When Ag2O3 (space group Fdd2) is calculated with r2SCAN, from the elastic constants, the compressional wave speed in the polycrystal is 4.56 km s⁻¹, the transverse elastic wave velocity vt of the polycrystalline material is 2.35 km s⁻¹ and the elastic Debye temperature is 329 K.
When MgHfN2 (space group I41/amd) is calculated with r2SCAN, from the elastic constants, the compressional wave speed in the polycrystal is 6.96 km s⁻¹, the transverse elastic wave velocity vt of the polycrystalline material is 4.29 km s⁻¹ and the elastic Debye temperature is 627 K.
We ran r2SCAN, from the elastic constants on CaAu2O4 (space group I41/a) and found that its compressional wave speed in the polycrystal is 4.51 km s⁻¹, its transverse elastic wave velocity vt of the polycrystalline material is 2.42 km s⁻¹ and its elastic Debye temperature is 339 K.
We ran r2SCAN, from the elastic constants on ZnBe2Te3 (space group Cc) and found that its compressional wave speed in the polycrystal is 4.42 km s⁻¹, its transverse elastic wave velocity vt of the polycrystalline material is 2.60 km s⁻¹ and its elastic Debye temperature is 293 K.
We ran r2SCAN, from the elastic constants on Li3ScBr6 (space group C2) and found that its compressional wave speed in the polycrystal is 2.94 km s⁻¹, its transverse elastic wave velocity vt of the polycrystalline material is 1.72 km s⁻¹ and its elastic Debye temperature is 190 K.
When AgNi2TeO6 (space group P1) is calculated with r2SCAN+U, from the elastic constants, the compressional wave speed in the polycrystal is 5.87 km s⁻¹, the transverse elastic wave velocity vt of the polycrystalline material is 2.88 km s⁻¹ and the elastic Debye temperature is 426 K.
We ran r2SCAN+rVV10, from the elastic constants on Cu2CdSnTe2Se2 (space group C2) and found that its compressional wave speed in the polycrystal is 3.77 km s⁻¹, its transverse elastic wave velocity vt of the polycrystalline material is 1.87 km s⁻¹ and its elastic Debye temperature is 206 K.
When Tl2TiO3 (space group Pnma) is calculated with r2SCAN+U, from the elastic constants, the compressional wave speed in the polycrystal is 2.50 km s⁻¹, the transverse elastic wave velocity vt of the polycrystalline material is 1.44 km s⁻¹ and the elastic Debye temperature is 176 K.
When clinopyroxene CaCoSi2O6 is calculated with r2SCAN+U, from the elastic constants, the compressional wave speed in the polycrystal is 7.38 km s⁻¹, the transverse elastic wave velocity vt of the polycrystalline material is 4.13 km s⁻¹ and the elastic Debye temperature is 608 K.
We ran r2SCAN, from the elastic constants on Cd2Ge2AsP3 (space group C2) and found that its compressional wave speed in the polycrystal is 4.98 km s⁻¹, its transverse elastic wave velocity vt of the polycrystalline material is 2.76 km s⁻¹ and its elastic Debye temperature is 318 K.
We ran r2SCAN+U, from the elastic constants on wolframite-type MnWO4 and found that its compressional wave speed in the polycrystal is 5.42 km s⁻¹, its transverse elastic wave velocity vt of the polycrystalline material is 2.75 km s⁻¹ and its elastic Debye temperature is 400 K.
We ran r2SCAN, from the elastic constants on MgBeS2 (space group Pna21) and found that its compressional wave speed in the polycrystal is 7.44 km s⁻¹, its transverse elastic wave velocity vt of the polycrystalline material is 3.99 km s⁻¹ and its elastic Debye temperature is 503 K.
When In4Se3 (space group Pnnm) is calculated with r2SCAN, from the elastic constants, the compressional wave speed in the polycrystal is 2.93 km s⁻¹, the transverse elastic wave velocity vt of the polycrystalline material is 1.68 km s⁻¹ and the elastic Debye temperature is 180 K. Experiment gives In4Se3 (Pnnm) a longitudinal speed of sound of 3.15 km/s (polycrystal, ultrasonic measurement), a transverse speed of sound of 1.81 km/s (polycrystal, ultrasonic measurement) and a Debye temperature of 198 K (from elastic constants, ultrasonic pulse-echo).
We ran r2SCAN, from the elastic constants on K3GaO3 (space group C2/m) and found that its compressional wave speed in the polycrystal is 4.66 km s⁻¹, its transverse elastic wave velocity vt of the polycrystalline material is 2.41 km s⁻¹ and its elastic Debye temperature is 301 K.
When CaMg3SiN4 (space group I41/a) is calculated with r2SCAN, from the elastic constants, the compressional wave speed in the polycrystal is 8.76 km s⁻¹, the transverse elastic wave velocity vt of the polycrystalline material is 5.04 km s⁻¹ and the elastic Debye temperature is 725 K.
We ran r2SCAN, from the elastic constants on Ba4P2O (space group P21/c) and found that its compressional wave speed in the polycrystal is 3.82 km s⁻¹, its transverse elastic wave velocity vt of the polycrystalline material is 2.09 km s⁻¹ and its elastic Debye temperature is 218 K.